compound, symmetry, case, functional, remark, result, measured
Al3Sb2As, "P3m1, trigonal", "point defect Sn(Al) (next to 1 As and 3 Sb), 1-in-12 replacement", r²SCAN+rVV10, doubtful: it includes the strain energy of another functional's geometry, substitution energy 1.42 eV, -
SnZnCTe(11-20) slab, "R3m, rhombohedral", 5.6 Å thick film, DFT-LDA, -, work function 4.29 eV, -
KSbS2, C2/c, "(001) surface, 14.6 Å film", LAK, -, calculated band gap 1.67 eV, "bulk KSbS2 (C2/c): band gap = 1.67 eV (polycrystal, 300 K, database entry flagged as not calculated)"
NiFe, Pmmn, "(100) surface, 7.5 Å film", GGA-PBEsol, -, density of states within about 0.2 eV of the Fermi level 1.073 states/eV per atom; spin polarisation near the Fermi level -63.70 %; largest spin moment on one atom 2.917 μB, -
BiNa4Sb3Se8, "R-3m, rhombohedral", -, PBE+rVV10L, doubtful: it includes the strain energy of another functional's geometry, energy of mixing from NaBiSe2 and NaSbSe2 in the Fd-3m structure 0.825 meV/atom, -
NiCoSi4, "P4/nmm, tetragonal", "point defect Ge(Si) (next to 2 Co, 2 Ni and 6 Si), 1-in-32 replacement", GGA-PBE, -, density of states within about 0.4 eV of the Fermi level 0.200 states/eV per atom, -
GaInPSb(11-20) slab, "R3m, rhombohedral", 8.5 Å thick film, PET-OMat-S (machine-learned potential), -, surface energy 0.47 J/m2, -
ordered Sn0.125Si0.375Ge0.5, "Pmm2, orthorhombic", "point defect B(Si) (site 2 of 2), 1-in-12 replacement", GGA-PBEsol, -, lattice constant a 3.969 Å; lattice constant b 7.974 Å; lattice constant c 5.648 Å; mean distance from the doped site to its 4 nearest neighbours 2.124 Å; change in volume per atom -2.793 %, -
Pt6SiGe2, P-6, -, r²SCAN, doubtful: the cell and its end members may not have kept one structure, energy of mixing from Pt2Ge and Pt2Si in the P-62m structure 4.165 meV/atom, -
ordered SnS1.5Se0.5, "Pm, monoclinic", "ultrathin sheet, layer count 2", PBE+D3(BJ), doubtful, ionization potential 6.41 eV, -
RhCu, P-6m2, -, DFT-LDA, doubtful, magnetic moment 0.10 μB/atom, -
aluminum antimonide, -, "thin (110)-oriented layer, thickness of about 13 Å, with substitution of the outermost Sb by P", r²SCAN+rVV10, -, electron affinity 4.30 eV, -
C49 TiSi2, Cmcm, "Ga substituting for Si (12-fold site), 25% Ga", GGA-PBEsol, -, lattice constant a 3.549 Å; lattice constant b 13.42 Å; lattice constant c 3.615 Å; mean distance from the doped site to its 12 nearest neighbours 2.767 Å; change in volume per atom 3.104 %, -
ordered ZnTe0.75Se0.25, "P-43m, cubic", -, rev-vdW-DF2, -, hole mass (harmonic mean over directions) 0.158 m_e, -
ZnHgSeTe(11-20) slab, "P3m1, trigonal", 6.5 Å thick film, GGA-PBEsol, -, surface energy 0.23 J/m2, -
Ti2Hf, "P-3m1, trigonal", -, GGA-PBEsol, "doubtful: the average over energy may be far from the value at the Fermi level itself, and can even change the other way", density of states within about 0.4 eV of the Fermi level 1.150 states/eV per atom, -